Computed values

| Crystal | Space group | System | Method | Remark | Calculated band gap Eg [eV] | lab value |
|---|---|---|---|---|---|---|
| Nb₂Si | #140 | - | HSE06 | - | 0.0 | - |
| AuAlTe₂ | #166 | - | HSE03+SOC | - | 0.7 | - |
| Li2PdH4 | I4/mmm | - | HSE12s | - | 2.5 | - |
| Cs2AgBiBr6 | Fm-3m | at 6 GPa | HSE03 | - | 1.7 | Cs2AgBiBr6 (double perovskite, Fm-3m) at ambient pressure: band gap 2.1 eV (indirect, approximate) |
| ScAgTe₂ | #113 | - | LDA | - | 0.4 | - |
| WMoRuNi | #2 | - | PBEsol | - | 0.0 | - |
| Hf2TiPt9 | P-3m1 | - | MS-B86bl | - | 0.0 | - |
| WF3 | C2/m | - | r2SCAN | - | 0.6 | - |
| rocksalt calcium telluride | #225 | - | DD-PBE0 | - | 2.5 | optical gap 4.1 eV |
| ZrWSi | #69 | - | r2SCAN | - | 0.0 | - |
| CdH₄O₂Br₂ | #12 | on the lattice of MgH4O2Br2 | DSH | - | 6.5 | - |
| VAu | #65 | - | PBEsol | - | 0.0 | - |
| ordered Ge₀.₅Si₀.₅C | #160 | +1% uniaxial strain along [0001] | HSE06 | - | 1.1 | - |
| Ge₅Si | #156 | +0.8% uniaxial strain along [0001] | r2SCAN0 | doubtful: the run may have ended in a false, metastable or unconverged electronic or spin state | 1.7 | - |
| ordered LaP₀.₂₅As₀.₂₅Sb₀.₅ | #10 | +0.5% uniaxial strain along [001] | HISS+SOC | - | 0.0 | - |
| BaSb | #12 | - | HSE06 | - | 0.0 | - |
| Ca3As2P | P-62m | +0.75% uniaxial strain along [0001] | rVV10 | - | 0.0 | - |
| Cu₂ZrS₃ | #12 | - | r2SCAN | - | 0.7 | - |
| LaSnSbS6 | P312 | - | DD-RSH-CAM | - | 1.9 | - |
| ordered Mg₀.₅Hg₀.₅S₀.₂₅Se₀.₇₅ | #156 | on the lattice of Cd2Hg2SSe3 | HISS+SOC | - | 1.2 | - |
| Ge6SiC | P3m1 | -1.5% biaxial strain in the (0001) plane | HSE06 | - | 0.0 | - |
| GeSi₅ | #44 | - | HSE06 | - | 1.1 | - |
| ordered Si₀.₄₃₇₅Ge₀.₅₆₂₅ | #156 | +1.6% uniaxial strain along [0001] | WC | - | 0.0 | - |
| Ni2SnSb | P-6m2 | +1.2% biaxial strain in the (0001) plane | HSE06 | - | 0.0 | - |